rhombohedral Cd3BeS2Te2 [R3m] / r²SCAN (remark: doubtful) / average κL at 300 K 4.085 W/m-K / lattice thermal conductivity κL along c at 300 K 2.372 W/m-K / average lattice thermal conductivity of the isotopically pure crystal at 300 K 4.202 W/m-K
trigonal Sc2HfN3 [P-3m1] / HSE / minimum optical phonon frequency ω_min at the Γ point (imaginary modes negative) 144.3 cm^-1
monoclinic Sc6Bi4SeS [C2/m] / SCAN (remark: doubtful: it includes the strain energy of another functional's geometry) / mixing energy relative to Sc3Bi2Se and Sc3Bi2S in the Immm structure 0.666 meV per atom
hexagonal FeB2 [P6/mmm] / SevenNet-l3i5 (machine-learned potential) / cell volume per atom 7.2 Å³/atom; vs expt.: volume = 8.12 Å³/atom (diffraction)
monoclinic NaLa2TaS3O3 [Pc] / r²SCAN / mean high-frequency relative permittivity 5.316 / n_avg (long-wavelength limit, mean over directions) 2.306
tetragonal ordered Cs0.5Rb0.5Cl [P4/mmm] / r²SCAN (remark: doubtful) / hole eff. mass (directional harmonic avg.) 1.558 m_e
tetragonal Sc4TiO4 [I4/m] / HISS / electronic density of states near the Fermi level (within about 0.2 eV) 0.443 states/eV per atom
Ag2ZnGeS4 [I-42m] / HSE / bulk elastic modulus 62 GPa
trigonal Ti3S4Te2 [P-3m1] / HSE / electronic density of states near the Fermi level (within about 0.2 eV) 0.255 states/eV per atom
tetragonal CuAgB2S4 [I-4], biaxial ε∥ = +2.4%, (100) plane / r²SCAN (remark: without LO-TO splitting) / highest-frequency Γ mode without LO–TO splitting 632 cm^-1
tetragonal Ga3NSb2 [I-4m2], with the lattice vectors of In3NSb2 / HSE (remark: without LO-TO splitting) / highest-frequency Γ mode without LO–TO splitting 320 cm^-1
orthorhombic YPb2 [Cmcm], biaxial ε∥ = -0.75%, (100) plane / r²SCAN / electronic density of states near the Fermi level (within about 0.2 eV) 0.461 states/eV per atom
Hf2ZrS4Te2 [P3m1], at 1 GPa / HSE06+D3(BJ) / cell volume per atom 22.9 Å³/atom
cubic MgScZnSn [F-43m] / r²SCAN (remark: without LO-TO splitting) / highest-frequency Γ mode without LO–TO splitting 205 cm^-1
triclinic CaAlGa3O7 [P1], +2% uniaxial deformation along [010], cell otherwise fixed / CHGNet 0.3.0 (machine-learned potential) / strain-induced change in total energy 2.057 meV per atom / longitudinal stress in uniaxial tension (+) or compression (−) 2.369 GPa
trigonal Ga7AlN5As3 [P3m1], biaxial ε∥ = -3%, (0001) plane / SOGGA / calculated Eg 0.00 eV